Within r2SCAN meta-GGA, hexagonal Bi1 Ga5 Sr5 (space group P-6m2, No. 187) is found to have an a-axis lattice constant of 5.791 Å and a c of 10.56 Å.

A Zn dopant on an In site in cubic Ag1 Cl6 Fr2 In1 (space group Fm-3m, No. 225) (1 in 4) was studied in r2SCAN meta-GGA, where its a-axis lattice constant equals 10.49 Å, its average distance from the dopant site to its 6 nearest neighbors equals 2.523 Å and its relative change in volume per atom equals -2.428 %.

Within r2SCAN meta-GGA, a Na dopant on a Ti site (8-fold site) in hexagonal Ge3 Ti5 (space group P6_3/mcm, No. 193) (1 in 20) is found to have an a-axis lattice constant of 7.559 Å, a c of 5.233 Å, an average distance from the dopant site to its 8 nearest neighbors of 2.700 Å and a relative change in volume per atom of 0.985 %.

Within r2SCAN meta-GGA, Zn3MoN4 (space group Pmn21) is found to have an a-axis lattice constant of 6.507 Å, a b-axis lattice constant of 5.631 Å and a c of 5.304 Å. Experiment gives it a = 6.549, b = 5.673, c = 5.311 Å (295 K, diffraction, on the paper's own axes).

Within HSE06+D3, monoclinic Al1 B3 N2 P2 (space group Cm, No. 8) is found to have an a-axis lattice constant of 12.82 Å, a b-axis lattice constant of 3.040 Å, a c of 5.213 Å, a mass density of 2.486 g cm⁻³, a nearest-neighbor distance averaged over all atoms of 1.606 Å and a cell angle beta (conventional cell) of 100.9 deg.

tetragonal Cr1 Mo1 V2 (space group P4/mmm, No. 123) was studied in r2SCAN meta-GGA, where its a-axis lattice constant equals 2.979 Å and its c equals 5.967 Å.

tetragonal Al2 Co1 Hf2 Ir2 Ni1 (space group P-4m2, No. 115) was studied in DFT (PBEsol), where its a-axis lattice constant equals 4.348 Å, its c equals 6.168 Å, its mass density equals 13.00 g cm⁻³, its nearest-neighbor distance averaged over all atoms equals 2.664 Å and its average distance from Al to its 8 nearest neighbors equals 2.665 Å.

Within r2SCAN meta-GGA, tetragonal B2 V1 W2 (space group P4/mbm, No. 127) is found to have an a-axis lattice constant of 5.873 Å and a c of 3.135 Å.

Within r2SCAN meta-GGA, a Sb dopant on a Zn site in chalcopyrite zinc silicon diphosphide (1 in 10) is found to have an a-axis lattice constant of 5.452 Å, a c of 10.40 Å, an average distance from the dopant site to its 4 nearest neighbors of 2.675 Å and a relative change in volume per atom of 2.148 %.

Nb2VN3 (space group R32) was studied in r2SCAN meta-GGA, where its a-axis lattice constant equals 5.009 Å and its c equals 8.408 Å.

Within r2SCAN meta-GGA, triclinic C1 Ge1 Si1 (space group P1, No. 1) is found to have an a-axis lattice constant of 3.364 Å, a b-axis lattice constant of 6.095 Å and a c of 8.996 Å.

Within r²SCAN+D3(BJ), Nb substituting for Hf (site 1 of 2) in TiHf2TaSe8 (space group P2/m) (1 in 4) is found to have an a-axis lattice constant of 6.239 Å, a b-axis lattice constant of 3.599 Å, a c of 12.34 Å, an average distance from the dopant site to its 6 nearest neighbors of 2.607 Å and a relative change in volume per atom of -2.201 %.